Computed values

[GGA-PBEsol] Cs₂AgInCl₆ double perovskite (remark: doubtful): hole effective mass (harmonic mean over directions) = 0.615 m_e
[GGA-PBEsol] Nb3ZrO8 in I-42m, +0.75% biaxial strain in the (110) plane (remark: doubtful: the cells may differ in a second way, such as a distortion that only some of them made, so their differences needn't come from the stated change): a-axis length = 4.980 Å, theoretical density = 6.545 g/cm^3, avg. NN distance r_NN = 2.008 Å, shortest Nb–X distance (X in the first shell) = 1.926 Å, largest Nb–ligand distance in the first coordination shell = 2.104 Å, relative change in the (110) interplanar spacing = -2.035 %
[GGA-PBE] CaGa2P2 in P63/mmc, +1.6% biaxial strain in the (0001) plane: a-axis length = 3.931 Å, c-axis lattice parameter = 16.40 Å, theoretical density = 3.653 g/cm^3, avg. NN distance r_NN = 2.568 Å, shortest Ca–X distance (X in the first shell) = 2.945 Å, largest Ca–ligand distance in the first coordination shell = 2.945 Å; vs measured: unstrained CaGa2P2 (hexagonal, P63/mmc): a = 3.824, c = 16.393 Å (single crystal, 200 K), density = 3.853 g/cm³ (single crystal, 200 K, X-ray density)
[GGA-PBEsol] costibite CoSbS: cell volume per atom = 16 A^3/atom; vs measured: volume = 17.15 Å³/atom (diffraction)